EuCuIn4 (Cmcm): theory against experiment

Volume. Calculations give 24.68 Å³/atom with PBE+U and 23.47 Å³/atom with r²SCAN. Measurements give 23.38 Å³/atom (diffraction).